Simulation summary

V2TaMoO8 (space group Cmmm), -2.25% uniaxial strain along [100] by SevenNet-l3i5 (machine-learned potential) => energy difference ΔE with respect to the unstrained lattice 3.464 meV/atom, uniaxial stress (+ tensile, − compressive) -5.964 GPa
platinum nickel titanium silicide (PtNi$_3$Ti$_2$Si$_2$) (space group Pm), uniaxial [001] strain of -1.2% by PBE => maximum first-shell bond length around platinum 2.865 Å, strain averaged over the two transverse directions 0.514 %
BiSb$_3$Se$_3$Te$_3$, sheet, under an in-plane biaxial strain of +1.2% by PBE (remark: doubtful) => CBM depth below vacuum 4.47 eV
Zr$_3$TiSiAl$_3$ (space group Pm) by PW91 => calculated electronic band gap 0.00 eV
Mn-Co-Ni compound MnCoNi$_2$ (space group Pmmm), uniaxial [001] strain of +0.5% by PW91 => net magnetic moment μ 0.00 μ_B/atom
ordered K$_{0.25}$Li$_{1.75}$O (space group P$\bar{4}$3m) by PBE => CBM effective mass 0.59 m_e
aluminum nitride (AlN) (space group F$\bar{4}$3m), (111) in-plane biaxial strain of +1% by PBE+D3(BJ)-ATM => energy difference ΔE with respect to the unstrained lattice 3.156 meV/atom, ⟨σ$_∥$⟩ (tension positive) 4.747 GPa
sodium cobalt oxide (Na$_3$CoO$_3$) (space group I$\bar{4}$3m) by PBE (remark: doubtful) => harmonic average of the effective mass of holes over crystal directions 2.435 m_e
hafnium osmium silicide (HfOsSi) (space group P$\bar{6}$2m) by LDA (remark: doubtful: the average over energy may be far from the value at the Fermi level itself, and can even change the other way) => density of states within about 0.2 eV of the Fermi energy 0.435 states/eV per atom
NbWTi2O8 (space group Imm2), uniaxial strain ∥ [010]: +2%, transverse dimensions constant by PBE => density of states within about 0.4 eV of the Fermi energy 0.596 states/eV per atom, energy difference ΔE with respect to the unstrained lattice 5.521 meV/atom, uniaxial stress (+ tensile, − compressive) 8.087 GPa
cobalt nickel boride (CoNi$_3$B$_2$) (space group Fmm2), uniaxial [001] strain of -2% by WC => density of states within about 0.2 eV of the Fermi energy 0.682 states/eV per atom, spin polarization near E$_F$ -14.71 %, max. atomic spin moment m$_s$ 0.610 μB
ordered SnS$_{0.5}$Se$_{0.5}$ (space group Pmm2) by PET-OMat-S (machine-learned potential) => wavenumber of the lowest-lying optical phonon at the Brillouin zone centre (negative if imaginary) -79.56 cm^-1
SnCdTeSe (space group C2) by PBE => wavenumber of the lowest-lying optical phonon at the Brillouin zone centre (negative if imaginary) 33.00 cm^-1
GaAl$_2$B$_3$N$_6$ (space group Cm), uniaxial [100] strain of -3% by PBEsol => calculated lowest direct band-gap energy E$_{dir}$ 4.186 eV
NaLi5As2 (space group P3m1) by AM05 => CBM effective mass 0.33 m_e
lanthanum iron silicide (LaFe$_3$Si$_2$) (space group P6/mmm) by SevenNet-l3i5 (machine-learned potential) => formation enthalpy -0.50 eV atom⁻¹
TiSn$_2$S$_4$Se$_2$ (space group P3m1) by PBEsol (remark: doubtful: it includes the strain energy of another functional's geometry) => formation enthalpy -0.64 eV atom⁻¹
double perovskite Rb$_2$KScF$_6$ (space group Fm$\bar{3}$m) by WC => mean atomic volume 18.3 Å^3/atom; vs expt.: volume 18.34 Å³/atom (300 K, diffraction)
Sr$_2$HfGeO$_6$ (space group Fm$\bar{3}$m) by r²SCAN+D3(BJ)-ATM (remark: without LO-TO splitting) => highest-frequency Γ mode without LO–TO splitting 858 cm^-1
platinum mercury phosphide (Pt$_5$HgP) (space group P4/mmm) by SevenNet-l3i5 (machine-learned potential) => mean atomic volume 16.4 Å^3/atom
NbWAs2P2 (space group Cm), +1.5% axial strain in the [001] direction by r2SCAN => unit-cell parameter a 8.924 Å, cell length b 3.302 Å, c-axis lattice parameter 7.733 Å, mass per unit volume 8.097 g/cm³, mean NN distance 2.525 Å, minimum first-shell distance around Nb 2.607 Å
ordered AlTa$_{0.5}$Nb$_{0.5}$O$_4$ (space group P2) by TPSS (remark: doubtful: it includes the strain energy of another functional's geometry) => formation enthalpy -2.86 eV atom⁻¹
scandium mercury indium carbide (ScHgInC$_2$) (space group P$\bar{4}$m2) by PBEsol => formation enthalpy 0.93 eV atom⁻¹
SnSi3 (space group P-4m2), on the lattice of GeSi3 by GFN1-xTB (tight binding) => elastic modulus C$_{11}$ 154.8 GPa, elastic modulus C$_{12}$ 80.38 GPa, elastic modulus C$_{13}$ 99.86 GPa, elastic modulus C$_{33}$ 141.4 GPa, elastic modulus C$_{44}$ -19.96 GPa